Simulation summary

Formula  Space group  Case  experimental value  Method  Remark  Result
intermetallic Fe₄Ni₃  No. 139  under uniaxial strain of -3.6% in the [001] direction  -  r²SCAN  -  D(E) averaged from about 0.2 eV below to about 0.2 eV above EF 0.852 states/eV per atom; largest atomic spin magnetic moment 2.870 Bohr magnetons; ΔE vs. the undeformed cell 7.977 meV atom⁻¹; uniaxial tensile stress (negative in compression) -5.444 GPa
magnesium cadmium zinc oxide (Mg₂CdZnO₄)  No. 156  under biaxial strain of +2.4% in the (0001) plane  -  r²SCAN  -  electron effective mass 0.30 m_0
CMoNTa  No. 156  under biaxial strain of +1% in the (0001) plane  -  OFR2  -  D(E) averaged from about 0.4 eV below to about 0.4 eV above EF 0.427 states/eV per atom
yttrium scandium aluminum nitride (Y₆ScAlN₈)  No. 10  -  -  PBEsol  -  strong-absorption onset (α = 10 μm⁻¹) 1.164 eV; reflectance (589 nm) 28.86 %; real part of the complex refractive index at 589 nm 3.001; extinction coefficient k at 589 nm 0.931; real part of the complex refractive index at 193 nm 2.573; extinction coefficient k at 193 nm 1.453
Mo4Fe  I4/m  -  -  BLYP  -  D(E) averaged from about 0.2 eV below to about 0.2 eV above EF 0.812 states/eV per atom; spin polarization near EF 15.75 %; largest atomic spin magnetic moment 2.225 Bohr magnetons
CCl₃F₃Sn  No. 12  -  -  r2SCAN+D3(BJ)  doubtful  electron effective mass 2.42 m_0
intermetallic Y₂Pt₃Pd₃  No. 47  under biaxial strain of +1% in the (001) plane  -  TPSS  -  D(E) averaged from about 0.2 eV below to about 0.2 eV above EF 0.716 states/eV per atom
tantalum oxide (TaO₂)  No. 225  -  TaO2 (P42/mnm): band gap = 0.3 eV (film, spectroscopic ellipsometry)  r²SCAN  -  calculated Eg 0.00 eV
CGe₃Si₂  No. 8  -  -  TM  doubtful: it includes the strain energy of another functional's geometry  formation enthalpy 0.23 eV/atom
titanium molybdenum sulfide (TiMoS₄)  No. 187  under biaxial strain of +2% in the (0001) plane, other dimensions fixed  -  LDA  -  D(E) averaged from about 0.2 eV below to about 0.2 eV above EF 0.351 states/eV per atom
intermetallic Pt₂PdNi₃  No. 156  -  -  HSE12  doubtful  cell volume per atom 13.8 Å3/atom
tungsten manganese gallium boride (WMn₂GaB₄)  No. 47  -  -  BEEF-vdW  -  cell volume per atom 9.4 Å3/atom
strontium lanthanum lead oxide (SrLa₂PbO₆)  No. 148  -  -  mBJ  -  reciprocal of the direction-averaged inverse hole effective mass 1.253 m_0
tin oxide (SnO₂)  No. 227  -  SnO2 (cassiterite, P42/mnm): density = 6.95 g/cm³ (single crystal)  HSE06  -  lattice parameter along the a axis 8.931 Å; calculated density 5.620 g cm⁻³; mean nearest-neighbour (NN) spacing 2.091 Å; distance from oxygen to the closest atom in its first coordination shell 2.091 Å; largest O–ligand distance in the first coordination shell 2.091 Å
strontium palladium lithium arsenide (Sr₂PdLiAs₂)  No. 59  -  -  MACE-MPA-0 (machine-learned potential)  -  formation enthalpy -0.95 eV/atom
Sr3FeBi2O9  P-3m1  -  -  PBEsol  -  formation enthalpy -1.85 eV/atom
gadolinium scandium phosphide (GdScP₂)  No. 166  -  -  MACE-MPA-0 (machine-learned potential)  without LO-TO splitting  maximum zone-center phonon frequency (no LO-TO splitting) 309 cm⁻¹
Ca2Pd3As  R-3m  on the lattice of Ca2Ni3As  -  WC  -  D(E) averaged from about 0.2 eV below to about 0.2 eV above EF 0.408 states/eV per atom
intermetallic Co₂NiCu₅  No. 12  -  -  PBEsol  -  formation enthalpy 0.15 eV/atom
Hg₂Se₄TeZn₃  No. 160  under an applied pressure of 6 GPa  -  HSE06  -  relative change in volume ΔV/V0 -8.703 %
VPt  Pm-3m  -  -  r2SCAN+rVV10  -  reflectance (589 nm) 65.78 %; extinction coefficient k at 589 nm 3.470; real part of the complex refractive index at 193 nm 1.414; extinction coefficient k at 193 nm 2.285
C₁₀H₈N₃O₆V  No. 5  -  -  RS-DDH  -  calculated smallest direct gap 5.528 eV
InGa3P2Sb2  Cmm2  on the lattice of InAl3P2Sb2  -  PBEsol  -  incompressibility 58 GPa
intermetallic RbNaPb₂Bi₂  No. 156  -  -  PET-OMat-S (machine-learned potential)  -  lowest Γ-point phonon frequency excluding acoustic modes (imaginary reported as negative) 22.10 cm⁻¹
chromium germanide (Cr₃Ge)  No. 223  under uniaxial strain of +0.5% in the [111] direction  -  MACE-MPA-0 (machine-learned potential)  -  ΔE vs. the undeformed cell 0.287 meV atom⁻¹; uniaxial tensile stress (negative in compression) 1.538 GPa
intermetallic Ta₄Mo₃  No. 12  -  -  MACE-MPA-0 (machine-learned potential)  -  lowest Γ-point phonon frequency excluding acoustic modes (imaginary reported as negative) 96.24 cm⁻¹
scandium indium silver selenide (Sc₂InAgSe₄)  No. 10  -  -  r²SCAN  -  formation enthalpy -1.28 eV/atom
intermetallic Pd₂In₃  No. 164  -  -  WC  -  D(E) averaged from about 0.2 eV below to about 0.2 eV above EF 0.298 states/eV per atom
Rb2AgAuH6  I4/mmm  -  -  PBEsol  -  formation enthalpy -0.15 eV/atom
TiIr  P4/mmm  -2.4% uniaxial strain along [001]  -  HSE12s+SOC  doubtful  ΔE vs. the undeformed cell 8.189 meV atom⁻¹
ordered Mg₁.₅Cd₀.₅Ag  No. 123  -  -  SevenNet-0 (machine-learned potential)  doubtful: it relaxed to a cell whose proportions differ from the given one's by over 8%  lowest Γ-point phonon frequency excluding acoustic modes (imaginary reported as negative) 59.34 cm⁻¹
S₂Sc₂Se  No. 71  -  -  WC  -  electron effective mass 0.45 m_0